DFT results

## Cs₂LuAgI₆ in Fm3̄m, +2.25% shear strain between [110] and [001]
PBEsol results
calculated smallest direct gap: 2.126 eV

## half-Heusler ZrCoSb in F-43m
PBE results
calculated band gap: 1.06 eV

## BiSb₃Se₂Te₄ in Cm, +2.25% uniaxial strain along [010]
HSE06@PBE results
remark: doubtful: the step to a band edge, which was taken from another method's bands, may not hold here
calculated band gap: 0.00 eV

## boron nitride in P6₃/mmc, +3.6% biaxial strain in the (0001) plane
GW (G0W0 from PBEsol) results
calculated smallest direct gap: 4.884 eV
measured: BN (hexagonal layered, P63/mmc): smallest direct gap = 6.36 eV (film, 300 K, photocurrent excitation spectroscopy)